Calculated properties

In17TaSb6S36 (Pm)
functional: HSEsol
atomic volume: 23 A^3/atom

Ba2Cu2ThS5 (C2/m)
functional: r2SCAN
atomic volume: 24 A^3/atom
observed: volume 23.49 Å³/atom (100 K, diffraction)

Ta4Nb3C6 (R3)
functional: r2SCAN
atomic volume: 12 A^3/atom

Zr9Ga2C6 (P-31m)
functional: r2SCAN
atomic volume: 16 A^3/atom

Ca8SnN2 (Immm)
functional: r²SCAN+rVV10
atomic volume: 28 A^3/atom

La6GaTe5 (P-3m1)
functional: rev-vdW-DF2
atomic volume: 33 A^3/atom

Ag6Al8S15 (F23)
functional: r²SCAN+rVV10
atomic volume: 24 A^3/atom

TlIn3O3(OH)5F (Pmn2_1)
functional: HSE06+D3
atomic volume: 10 A^3/atom

SnGeSe2 (Pm)
functional: vdW-DF3-opt2
atomic volume: 25 A^3/atom

In5Ga2N7 (P2_1)
functional: r2SCAN
atomic volume: 14 A^3/atom

Cu3ZnInSnO6 (C2)
functional: HSEsol
atomic volume: 13 A^3/atom

Mn2Os3Si (Cmcm)
functional: r2SCAN
atomic volume: 13 A^3/atom